Simulation summary

* c-BP: hybrid DFT (HSE06) cell volume per atom 12 Å3/atom [experiment: volume = 11.77 Å³/atom (diffraction)]
* Hf5Bi4 (I4/m): DFT-PBEsol lowest q = 0 optical phonon frequency ν$_{opt}$ (minus sign if imaginary) 33.29 cm-1
* Nb$_5$V (C2/m, no. 12), (100) face, 19.4 Å film: DFT (r2SCAN) average nearest-neighbor distance 2.739 Å, geometric slab thickness excluding atomic radii 17.58 Å, minimum atomic pair distance r$_{min}$ 2.620 Å
* AlSb (F$\bar{4}$3m, no. 216), $\mathrm{Ge_{Al}}$, 1 in 27: mBEEF (remark: doubtful) total spin moment m$_s$ of the cell 0.250 μB, maximum local spin moment 0.032 μB
* HfTi$_4$Al$_2$C$_3$ (R$\bar{3}$m, no. 166), neutral $\mathrm{V_{C}}$ (next to 3 Hf and 3 Ti), 40-atom cell: DFT (r2SCAN) near-Fermi-level density of states (DOS, window half-width ≈ 0.4 eV) 0.370 states/eV per atom
* ZrMnRh$_2$ (Fm$\bar{3}$m, no. 225), (110) face, 4.4 Å film: DFT-PBEsol surface formation energy 1.9 J/m2
* IrCo (P-6m2), (11-20) surface, 7.9 Å film: r2SCAN+rVV10 computed band gap 0.0 eV
* La$_2$BiS (R$\bar{3}$m, no. 166), $\mathrm{Sr_{La}}$, 1 in 14: hybrid DFT (HSE06) ΔE$_{sub}$ 0.4 eV